Calculated properties

When ordered In0.25Ga0.75N (Amm2, no. 38) (ε_biax = +2% in the (001) plane) is calculated with r2SCAN meta-GGA, the calculated VBM–CBM gap is 1.13 eV. As measured, In0.25Ga0.75N (alloy, P63mc) has a band gap of 2.55 eV (film, 105 nm, 295 K, optical transmission).
When Cd4SSe2Te (R3m, no. 160) (ε_biax = +1% in the (10-10) plane) is calculated with r2SCAN meta-GGA, the cell length c is 43.27 Å, the D_calc is 5.359 g cm⁻³, the mean NN distance is 2.646 Å, the min. Cd–1NN distance is 2.547 Å, the longest Cd–neighbour distance in the first coordination sphere is 2.841 Å and the out-of-plane strain normal to (10-10) is -1.060 %.
We ran r²SCAN0 on MgZnP (C2/m) and found that its calculated VBM–CBM gap is 1.25 eV.
When FeScF6 (R-3, no. 148) is calculated with PBEsol+SOC, the largest local spin magnetic moment μ_spin is 4.173 μB and the maximum magnitude of the site-projected orbital moment is 0.013 μB.
We ran MACE-MPA-0 (machine-learned potential) on WCu2Al (P4mm, no. 99) and found that its C44 is 114.3 GPa, its Poisson's ratio (Hill) is 0.354, its longitudinal wave velocity of the polycrystalline aggregate is 5.075 km s⁻¹, its transverse sound velocity v_t of the polycrystalline aggregate is 2.412 km s⁻¹ and its elastic-constant Debye temperature T_D is 340.3 K.
When Zr2Ge (I4/mcm, no. 140) is calculated with rev-vdW-DF2 (remark: without LO-TO splitting), the highest Γ-point phonon frequency is 257 cm⁻¹.
We ran r2SCAN meta-GGA on SnPS3 (R-3, no. 148) and found that its calculated E_g^dir is 1.967 eV.
We ran HSE06 hybrid DFT on NbVCu8 (Cmmm, no. 65) and found that its calculated VBM–CBM gap is 0.00 eV.
We ran DFT (PBEsol) on GeSi3C3Sn (Amm2, no. 38) (remark: without LO-TO splitting) and found that its highest Γ-point phonon frequency is 755 cm⁻¹.
When Cu2ZnSiSe2Te2 (Fmm2) (-2% uniaxial strain along [001]) is calculated with DFT (PBEsol), the strain energy E_s is 1.341 meV per atom and the stress along the uniaxial loading direction (positive for tension) is -0.898 GPa.
When Mg3ZnSeTe3 (Cm, no. 8) is calculated with DFT (PBEsol), the CBM effective mass is 0.15 m0.
When baddeleyite titania is calculated with r²SCAN+D3(BJ), the volume per atom is 9.6 Å³ per atom. When it is measured, the volume is 8.68 Å³/atom (diffraction).
We ran DFT (PBEsol) on Ti4RhAu (P4/mmm, no. 123) and found that its C33 is 185.9 GPa, its C44 is 96.75 GPa, its isotropically averaged Drude plasma energy is 3.377 eV, its ab-plane unscreened plasma frequency is 3.626 eV, its Drude plasma energy ħω_p along the c axis is 2.813 eV and its directionally averaged resistivity–mean free path product is 16.57 10⁻¹⁶ Ω m².
We ran vdW-DF2 on ordered Mo0.5W0.5Pt5 (C2/m, no. 12) and found that its electronic DOS in a window of about ±0.4 eV centered on the Fermi energy is 1.138 states/eV per atom.
When Sr3In2O5Se (P4/mmm) is calculated with HSE12s, the calculated E_g^dir is 2.085 eV, the shear modulus (VRH average) is 31.35 GPa, the isotropic Young's modulus in the Voigt–Reuss–Hill (VRH) scheme is 84.37 GPa, the C11 is 166.5 GPa, the C12 is 121.4 GPa and the C13 is 49.43 GPa.
When ScSnTe (P4/nmm, no. 129) (ε_biax = -0.5% in the (001) plane) is calculated with r2SCAN meta-GGA, the volume per atom is 25.1 Å³ per atom.